With r²SCAN+U, we obtain for SnV3O9 (Cc) a cell volume per atom of 16 Å³/atom.

Calculations on BaCu2Te2 (Pnma) with HSE06+D3 yield a cell volume per atom of 24 Å³/atom.

Calculations on LaPu₂O₆ (Immm) with r2SCAN yield a cell volume per atom of 14 Å³/atom.

With r²SCAN+U, we obtain for Cu₂ZnO₄ (I4₁/amd) a cell volume per atom of 11 Å³/atom.

Calculations on InSb-I with r²SCAN+rVV10 yield a cell volume per atom of 35 Å³/atom. Experimentally, InSb (F-43m) has a volume of 33.98 Å³/atom (diffraction).

With r2SCAN, we obtain for NaCl-type KH a cell volume per atom of 23 Å³/atom. As measured, it has a volume of 23.15 Å³/atom (diffraction).

Calculations on GaMoO₄ (I4₁md) with r²SCAN+U yield a cell volume per atom of 11 Å³/atom.

With r2SCAN, we obtain for SrCoSi₃ (I4mm) a cell volume per atom of 17 Å³/atom.

Calculations on FeCo₃Ge (R3m) with r2SCAN yield a cell volume per atom of 12 Å³/atom.

Calculations on ScTi₂Co₃ (P4/mmm) with r2SCAN yield a cell volume per atom of 14 Å³/atom.

Calculations on Zn₃TeS₂ (Cc) with HSE06 yield a cell volume per atom of 23 Å³/atom.

Calculations on Li₂CuO₂ (Immm) with r²SCAN+U yield a cell volume per atom of 10 Å³/atom. As measured, it has a volume of 9.85 Å³/atom (diffraction).

Calculations on Sc3Co2Ga9 (Immm) with r2SCAN yield a cell volume per atom of 16 Å³/atom.

Calculations on KNaS₂O₇ (P1̄) with r²SCAN+rVV10 yield a cell volume per atom of 13 Å³/atom. In the lab, it shows a volume of 14.00 Å³/atom (diffraction).

With PBEsol, we obtain for Ti₆InBi (Amm2) a cell volume per atom of 18 Å³/atom.

With optB86b-vdW, we obtain for TeSe (P1) a cell volume per atom of 29 Å³/atom.